Computed values

With GGA-PBEsol, we obtain for Hf2CTe (R-3m) an intrinsic resistivity at 300 K of 29 micro-ohm cm.
Calculations on Ru2CuAl6 (P-3m1) with GGA-PBEsol yield an intrinsic resistivity at 300 K of 24 micro-ohm cm.
Calculations on TaTiN2 (Pmma) with GGA-PBEsol yield an intrinsic resistivity at 300 K of 20 micro-ohm cm.
Calculations on TaNb2Si3C6 (P3m1) with GGA-PBEsol yield an intrinsic resistivity at 300 K of 101 micro-ohm cm.
With r²SCAN, we obtain for TiNb (Imma) (remark: doubtful) an intrinsic resistivity at 300 K of 69 micro-ohm cm. When Nb0.5Ti0.5 (alloy, Im-3m) is measured, the resistivity is 70 μΩ cm (300 K, arc-melted, cold rolled, annealed 70 h at 1000 C, water quenched).
With r²SCAN, we obtain for Sr2AuNi2 (Immm) an intrinsic resistivity at 300 K of 23 micro-ohm cm.
With r²SCAN, we obtain for GaAl2N2P (P3m1) (uniaxial strain ε = -0.75% along [11-20]) (remark: doubtful) an intrinsic resistivity at 300 K of 35 micro-ohm cm.
With r²SCAN, we obtain for Ti6InGa (P-6m2) (remark: doubtful) an intrinsic resistivity at 300 K of 65 micro-ohm cm.
Calculations on LaPd2Al (Pmmn) with GGA-PBEsol yield an intrinsic resistivity at 300 K of 26 micro-ohm cm.
Calculations on HfNbN2 (P6_3/mmc) (using the HfZrN2 cell parameters) with GGA-PBEsol (remark: doubtful) yield an intrinsic resistivity at 300 K of 129 micro-ohm cm.
Calculations on Pd5CdAs (P4/mmm) with r²SCAN yield an intrinsic resistivity at 300 K of 9 micro-ohm cm.
With r²SCAN, we obtain for ZrSc (Pbcm) (2/2 superlattice) an intrinsic resistivity at 300 K of 97 micro-ohm cm.
With r²SCAN, we obtain for RuIr2 (Cmcm) (using the RuCu2 cell parameters) an intrinsic resistivity at 300 K of 6 micro-ohm cm.
Calculations on LaGa3Al (I4mm) with r²SCAN yield an intrinsic resistivity at 300 K of 27 micro-ohm cm.
With GGA-PBEsol, we obtain for PtAg2Cu (Cmmm) (using the PtPd2Cu cell parameters) an intrinsic resistivity at 300 K of 3 micro-ohm cm.
With GGA-PBEsol, we obtain for Zr2PdCu3Al2 (P3m1) an intrinsic resistivity at 300 K of 30 micro-ohm cm.
With r²SCAN, we obtain for Sc2SiTe (R3m) (using the Sc2GeTe cell parameters) (remark: doubtful) an intrinsic resistivity at 300 K of 38 micro-ohm cm.
Calculations on HfMoN (P4/nmm) with GGA-PBEsol yield an intrinsic resistivity at 300 K of 17 micro-ohm cm.
Calculations on TiIrAl (P-62m) with GGA-PBEsol (remark: doubtful) yield an intrinsic resistivity at 300 K of 108 micro-ohm cm.
Calculations on RuNi3Si8 (Pm-3m) with GGA-PBEsol yield an intrinsic resistivity at 300 K of 13 micro-ohm cm.
Calculations on HfTaNbC3 (P3m1) (under biaxial strain of -1.2% in the (11-20) plane) with r²SCAN yield an intrinsic resistivity at 300 K of 23 micro-ohm cm.
With r²SCAN, we obtain for LaTa2Ge2 (I4/mmm) an intrinsic resistivity at 300 K of 16 micro-ohm cm.
Calculations on ZrNiZnAl (P-3m1) (using the ZrNiAuAl cell parameters) with r²SCAN yield an intrinsic resistivity at 300 K of 96 micro-ohm cm.
Calculations on divanadium hydride (C222) with GGA-PBEsol yield an intrinsic resistivity at 300 K of 16 micro-ohm cm.
Calculations on RhPt2Zn (I-4m2) with GGA-PBEsol yield an intrinsic resistivity at 300 K of 52 micro-ohm cm.
With r²SCAN, we obtain for MgLu3O (Pmmm) an intrinsic resistivity at 300 K of 37 micro-ohm cm.
With r²SCAN, we obtain for IrRuO4 (Cmmm) (1/1 superlattice) an intrinsic resistivity at 300 K of 13 micro-ohm cm.
Calculations on Al2B (R-3m) with r²SCAN yield an intrinsic resistivity at 300 K of 5 micro-ohm cm.
Calculations on TiCu4Al (Cmmm) with GGA-PBEsol yield an intrinsic resistivity at 300 K of 18 micro-ohm cm.
With r²SCAN, we obtain for WRu2Cu (Cmcm) an intrinsic resistivity at 300 K of 49 micro-ohm cm.
Calculations on fluorite-type lanthanum dihydride with GGA-PBEsol yield an intrinsic resistivity at 300 K of 16 micro-ohm cm. Experimentally, it has a resistivity of 30 μΩ cm (295 K).
Calculations on La2PTe (P4/mmm) (using the La2AsTe cell parameters) with GGA-PBEsol yield an intrinsic resistivity at 300 K of 24 micro-ohm cm.